zinc-blende InP, +2% uniaxial strain along [111], other dimensions held; GW (G0W0@PBE); calculated band-gap energy 1.10 eV [experiment: unstrained InP (sphalerite, F-43m): band gap = 1.35 eV (at Γ)]
Ag3Sb (Pm-3m); PBEsol; crystallographic density Dx 9.985 g cm⁻³; average nearest-neighbour interatomic distance 2.970 angstrom; length of lattice vector a 4.200 angstrom; ⟨d⟩ from the Sb site to its 12 NNs 2.970 angstrom [experiment: Ag3Sb (dyscrasite): density = 9.74 g/cm³ (natural mineral)]
KMgAs (P4/nmm); r²SCAN; lowest zone-center optical phonon frequency (negative if imaginary) 102.5 cm^-1
Ge4SSeTe2 (C2/m); LDA; volume per atom 22.2 Å³/atom
Pt2Ge (P63/mmc); LDA; density of states within about 0.2 eV of the Fermi energy 0.483 states/eV per atom
MgO8W2Zn (P2), +3% biaxial strain in the (001) plane; PBE+U; electron effective mass m* 1.45 m_e
MoO6PbSr2 (Fm-3m), at 4.5 GPa; HSE06@PBE; calculated band-gap energy 1.50 eV
HfNi2 (I4/mmm); PET-OMat-S (machine-learned potential); volume per atom 14.1 Å³/atom [experiment: HfNi2 (Fd-3m): volume = 13.72 Å³/atom (diffraction)]